| Formula | Space group | Functional | Result | measured |
|---|---|---|---|---|
| F3 I1 O3 Pb2 | Aem2 | HSE06 | calculated lowest direct bandgap 4.50 eV | - |
| Ba3 Cl2 Se3 Sn1 | P6$_{3}$/mcm | HSE06 | calculated lowest direct bandgap 2.20 eV | - |
| defect stannite zinc indium selenide | - | HSE06 | calculated lowest direct bandgap 1.79 eV | ZnIn2Se4 (I-42m): band gap = 1.82 eV (film, 293 K, optical absorption) |
| NaLiS | P4/nmm | HSEsol | calculated lowest direct bandgap 4.22 eV; density ρ 2.01 g/cm³; energy relative to the most stable decomposition products -15 meV atom⁻¹ | - |